When Ag2CuAl (P4mm) is calculated with r2SCAN meta-GGA, the calculated band gap E_g is 0.00 eV. When rhombohedral In2Zn2O5(11-20) (R3m, rhombohedral) (slab thickness = 3.4 Å) is calculated with HSE06 hybrid DFT, the calculated band gap E_g is 2.51 eV. In experiments on In2Zn2O5 (phase not stated), the band gap is 2.8 eV (n-type conducting). We ran HSE06+D3 on a 2D sheet of monoclinic CdAg2P2S6 (C2/c, monoclinic) (1L nanosheet) and found that its calculated band gap E_g is 3.20 eV. In experiments on bulk CdAg2P2S6 (C2/c), the band gap is 2.49 eV (298 K, diffuse reflectance). We ran PBEsol+SOC on the (101) surface of MnCo5 (P4/mmm) (4.7 Å film) and found that its calculated band gap E_g is 0.00 eV. When chalcopyrite AgAlS2 (I-42d) is calculated with GW (G0W0@r²SCAN), the calculated band gap E_g is 3.24 eV. As measured, it has a band gap of 3.13 eV (single crystal, room-temperature gap). When trigonal Ni9Pt2Co (P-3m1, trigonal) is calculated with HSE06 hybrid DFT, the calculated band gap E_g is 0.00 eV. When the (11-20) surface of CsRb4I5 (R-3m) (7.8 Å film) is calculated with DFT (PBEsol), the calculated band gap E_g is 3.29 eV. When tetragonal In2ScYN4(100) (I-4m2, tetragonal) (slab thickness = 11.8 Å) is calculated with N12-SX, the calculated band gap E_g is 1.76 eV. When orthorhombic Al3ZrHfSc (Imm2, orthorhombic) is calculated with HSE06 hybrid DFT, the calculated band gap E_g is 0.00 eV. We ran HSE12 on the (100) surface of Pb5S4Se (I4/m) (9.4 Å film) and found that its calculated band gap E_g is 1.98 eV. We ran HSE06 hybrid DFT on monoclinic Bi5PbSnBa4 (Pm, monoclinic) and found that its calculated band gap E_g is 0.00 eV. We ran HSE06 hybrid DFT on Nb2SnO6 (C2/m) (remark: doubtful: two programs disagree under PBEsol) and found that its calculated band gap E_g is 2.90 eV. Experimentally, Nb2SnO6 (C2/c) has an optical gap of 2.3 eV (powder, diffuse reflectance). When monoclinic Ni5Pt2Co2(001) (C2/m, monoclinic) (slab thickness = 10.8 Å) is calculated with HSE06 hybrid DFT, the calculated band gap E_g is 0.00 eV. When hexagonal Al3CoLa3Si2(10-10) (P-62m, hexagonal) (slab thickness = 12.2 Å) is calculated with HSE06 hybrid DFT, the calculated band gap E_g is 0.00 eV. We ran HSE06 hybrid DFT on orthorhombic VCuRb2S4(010) (Fddd, orthorhombic) (slab thickness = 6.6 Å) and found that its calculated band gap E_g is 2.29 eV. When rhombohedral AlPt2Y (R-3m, rhombohedral) is calculated with HSE06 hybrid DFT, the calculated band gap E_g is 0.00 eV.